- monoclinic BAl3N2P2 (#6): GGA-PBE atomic volume 13.3 Å3/atom
- orthorhombic Cs3Cl2Br (#71): PET-MAD-S 1.6 (machine-learned potential) bulk modulus B_0 13 GPa
- orthorhombic NbWMo2S8 (#25), -2% biaxial strain in the (010) plane: r2SCAN+D3(BJ) largest S–ligand distance in the first coordination shell 2.440 Å, out-of-plane strain ε_⊥ for the (010) orientation 0.670 %
- trigonal LaYSc2O6 (#164): r²SCAN electron band mass 0.93 mₑ
- Bi2Te3, sheet, +2% biaxial strain in its plane: GGA-PBE E_vac − E_CBM 4.78 eV
- 3R-WS2 (R3m), +0.8% uniaxial strain along [11-20]: PBE+D3(BJ) calculated bandgap energy 0.91 eV; vs lab value: unstrained WS2 (3R, R3m): optical gap 2.07 eV
- rhombohedral Al3NO3 (#166): PBEsol+U electron band mass 0.36 mₑ
- monoclinic Cd3SSeTe (#9): r2SCAN+rVV10 calculated bandgap energy 0.96 eV
- tetragonal Ba2TiSnO6 (#123), +3% uniaxial strain along [110]: GGA-PBE calculated smallest direct gap 1.915 eV
- orthorhombic Sc2PCl (#69): SevenNet-0 (machine-learned potential) (remark: doubtful: it relaxed to a cell whose proportions differ from the given one's by over 8%; without LO-TO splitting) highest-frequency Γ mode without LO–TO splitting 333 cm-1
- rhombohedral ScInN2 (#166), -1% biaxial strain in the (0001) plane: r²SCAN calculated smallest direct gap 1.855 eV
- orthorhombic Fe4Ni (#69), -2% biaxial strain in the (001) plane: GGA-PBEsol unit-cell parameter a 2.773 Å, unit-cell edge length b 3.831 Å, length of lattice vector c 19.88 Å, mass density 8.869 g/cm^3, average nearest-neighbor distance ⟨d_NN⟩ 2.365 Å, minimum distance from Fe to its nearest neighbors 2.365 Å
- TlBiSe2 (R-3m), +1.2% biaxial strain in the (0001) plane: GGA-PBEsol energy difference ΔE with respect to the unstrained lattice 1.640 meV per atom, average in-plane normal stress (+ tensile, − compressive) 0.771 GPa
- hexagonal NbMoN2 (#194), +3% biaxial strain in the (0001) plane: PET-OMAD-S (machine-learned potential) energy difference ΔE with respect to the unstrained lattice 33.96 meV per atom, average in-plane normal stress (+ tensile, − compressive) 16.83 GPa
- orthorhombic Ti2NbCo2Al3 (#25): PET-OMat-S (machine-learned potential) E_f -0.36 eV atom⁻¹
- orthorhombic Hf3NbO8 (#25), -1.5% uniaxial strain along [001]: GGA-PBE atomic volume 11.0 Å3/atom
- hexagonal TaNb3N4 (#187): SCAN calculated bandgap energy 0.00 eV
- orthorhombic Al3PAs2 (#44): PW91 calculated smallest direct gap 1.598 eV
- trigonal MgZn2O3 (#164), at 6 GPa: GGA-PBE static dielectric constant ε_0 17.9
- tetragonal CZTSe (#121), -2.4% biaxial strain in the (110) plane, other dimensions held: GGA-PBEsol energy difference ΔE with respect to the unstrained lattice 13.59 meV per atom, average in-plane normal stress (+ tensile, − compressive) -4.059 GPa
- rhombohedral AuCuI2 (#160): PET-OMat-S (machine-learned potential) atomic volume 31.2 Å3/atom
- trigonal CuCdScO3 (#156), at 8 GPa: r²SCAN atomic volume 11.2 Å3/atom
- hexagonal LiNbNCl (#187), at 6 GPa: GGA-PBEsol change in cell volume -7.335 %
- monoclinic TaNb4N5 (#8), -3% biaxial strain in the (001) plane: PET-MAD-S 1.6 (machine-learned potential) energy difference ΔE with respect to the unstrained lattice 39.65 meV per atom, average in-plane normal stress (+ tensile, − compressive) -20.05 GPa
- cubic Ge2C (#227): HSE06 calculated bandgap energy 0.00 eV
- tetragonal MoFe (#123): r²SCAN (remark: doubtful: it includes the strain energy of another functional's geometry) E_f 0.22 eV atom⁻¹
- 1T-palladium ditelluride, at 6 GPa: revTPSS atomic volume 22.5 Å3/atom; vs lab value: PdTe2 (P-3m1) at ambient pressure: volume 23.90 Å³/atom (113 K, diffraction)
- beta1-divanadium hydride: vdW-DF-cx (remark: doubtful: it includes the strain energy of another functional's geometry) E_f -0.20 eV atom⁻¹
- In4GaAlSb6 (P3m1): PBE0 calculated smallest direct gap 0.745 eV
- monoclinic W3MoS4Se4 (#6): PBE+D3(BJ) (remark: doubtful) electron band mass 0.63 mₑ
- hexagonal Mg2AsTe2 (#194): PBE+D3(BJ) E_f -0.29 eV atom⁻¹
- MgPbO2, sheet: GGA-PBE calculated bandgap energy 2.57 eV